{"compound": "SrCoPO2", "space_group": "P4/mmm", "method": "GGA-PBEsol", "density of states within about 0.2 eV of the Fermi level [states/eV per atom]": 0.793, "spin polarisation near the Fermi level [%]": -37.36, "largest spin moment on one atom [μB]": 1.045}
{"compound": "Ni3Sn4", "space_group": "C2/m", "system": "-1% uniaxial strain along [001]", "method": "LDA", "density of states within about 0.2 eV of the Fermi level [states/eV per atom]": 0.415}
{"compound": "Cu3S4Zn", "space_group": "#99", "method": "rev-vdW-DF2", "density of states within about 0.2 eV of the Fermi level [states/eV per atom]": 0.369}
{"compound": "B2 AlNi", "system": "(110) plane strained biaxially by +0.8%", "method": "GGA-PBE", "density of states within about 0.2 eV of the Fermi level [states/eV per atom]": 0.419, "mean Fermi velocity [10⁵ m/s]": 7.273, "energy relative to the unstrained cell [meV/atom]": 1.484, "mean in-plane stress, positive in tension [GPa]": 2.389}
{"compound": "Ga3V", "space_group": "#223", "system": "under an applied pressure of 20 GPa", "method": "GGA-PBE", "remark": "not the ground state", "density of states within about 0.2 eV of the Fermi level [states/eV per atom]": 0.781, "spin polarisation near the Fermi level [%]": 59.95, "largest spin moment on one atom [μB]": 0.385}
{"compound": "AuCuPd4Sn2", "space_group": "#38", "method": "r²SCAN", "density of states within about 0.2 eV of the Fermi level [states/eV per atom]": 0.407}
{"compound": "CuZn", "space_group": "#221", "system": "at the lattice parameters of AuZn", "method": "GGA-PBE", "density of states within about 0.2 eV of the Fermi level [states/eV per atom]": 0.288, "mean Fermi velocity [10⁵ m/s]": 13.10}
{"compound": "AgCa2Co", "space_group": "#123", "method": "GGA-PBE", "remark": "doubtful: the run may have ended in a false, metastable or unconverged electronic or spin state", "density of states within about 0.2 eV of the Fermi level [states/eV per atom]": 0.667, "mean Fermi velocity [10⁵ m/s]": 3.036, "largest spin moment on one atom [μB]": 0.000}
{"compound": "CoF3", "space_group": "#167", "method": "RPBE", "density of states within about 0.2 eV of the Fermi level [states/eV per atom]": 1.087, "spin polarisation near the Fermi level [%]": -81.44, "largest spin moment on one atom [μB]": 3.082, "measured": "ordered moment 4.4 μB (rhombohedral VF3 type, for Co, neutron diffraction)"}
{"compound": "PbSiTi2", "space_group": "#187", "method": "GGA-PBEsol", "density of states within about 0.2 eV of the Fermi level [states/eV per atom]": 0.625}
{"compound": "AuCo2Mn", "space_group": "#25", "method": "GGA-PBEsol", "density of states within about 0.2 eV of the Fermi level [states/eV per atom]": 0.914, "mean Fermi velocity [10⁵ m/s]": 2.378, "spin polarisation near the Fermi level [%]": -63.30, "largest spin moment on one atom [μB]": 3.326}
{"compound": "Bi2Ga3Sb", "space_group": "#156", "method": "GGA-PBEsol", "remark": "doubtful", "density of states within about 0.2 eV of the Fermi level [states/eV per atom]": 0.062}
{"compound": "Al2Cu3Ni3", "space_group": "#25", "system": "at the lattice parameters of Ni3Cu3Sn2", "method": "GGA-PBEsol", "density of states within about 0.2 eV of the Fermi level [states/eV per atom]": 0.562}
{"compound": "ReS4Sn", "space_group": "#187", "method": "PBE+D3(BJ)", "density of states within about 0.2 eV of the Fermi level [states/eV per atom]": 0.381}
{"compound": "CuNd2O4", "space_group": "#139", "system": "under uniaxial strain of +1.5% in the [001] direction, other dimensions fixed", "method": "LDA", "density of states within about 0.2 eV of the Fermi level [states/eV per atom]": 2.693, "spin polarisation near the Fermi level [%]": 97.27, "largest spin moment on one atom [μB]": 2.714, "energy relative to the unstrained cell [meV/atom]": 1.824, "uniaxial stress, positive in tension [GPa]": 3.629, "measured": "CuNd2O4 (I4/mmm): ordered moment 1.3 μB (for Nd, roughly, at 0.4 K, by neutron scattering, on a single crystal)"}
{"compound": "δ-NW", "system": "(0001) plane strained biaxially by +1%", "method": "GGA-PBE", "remark": "doubtful: the k-mesh, or the interpolation on it, may be too coarse", "density of states within about 0.2 eV of the Fermi level [states/eV per atom]": 0.517}